First-principles data

Rb3V5O14 in P31m
functional: r2SCAN
E_f: -2.55 eV per atom

Rb2NaHoF6 in I4/m
functional: r2SCAN
E_f: -3.61 eV per atom

LaIrAs in I41md
functional: r2SCAN
E_f: -1.17 eV per atom

Ca2(Se2O5)(SeO3) in P-1
functional: r2SCAN
E_f: -1.76 eV per atom

Sc3S in Cmcm
functional: r2SCAN
E_f: -0.99 eV per atom

ZnIn2TeSe3 in P1
functional: r2SCAN+rVV10
E_f: -0.66 eV per atom

NiPdTe in Pnma
functional: r2SCAN
E_f: -0.24 eV per atom

Ca10(PO4)6Se in P-3
functional: r2SCAN
E_f: -3.12 eV per atom

Fe2O3 in Pna21
functional: r2SCAN+U
E_f: -1.67 eV per atom
measured: formation enthalpy = -797.9 kJ/mol (acid solution calorimetry)

SrPr2Sc2O7 in I4/mmm
functional: r2SCAN
E_f: -3.58 eV per atom

Cu2AlCrO4 in P-3m1
functional: r2SCAN+U
E_f: -2.04 eV per atom

bixbyite-type terbium(III) oxide
functional: r2SCAN
E_f: -3.87 eV per atom
measured: formation enthalpy = -1865.2 kJ/mol (cubic, 298 K)

cubic perovskite SrNbO3 in Pm-3m
functional: r2SCAN
E_f: -3.09 eV per atom

CoTe2 in P-3m1
functional: r2SCAN+rVV10
E_f: -0.17 eV per atom
measured: CoTe2 (Pnnm): formation enthalpy = -19.5 kcal/mol, or -0.282 eV/atom (measured at 603-723 K, corrected to 298 K with estimated heat capacity change, emf cell)

LaTiSbO6 in P312
functional: r2SCAN
E_f: -2.84 eV per atom

tetragonal lithium indium oxide
functional: r2SCAN
E_f: -1.95 eV per atom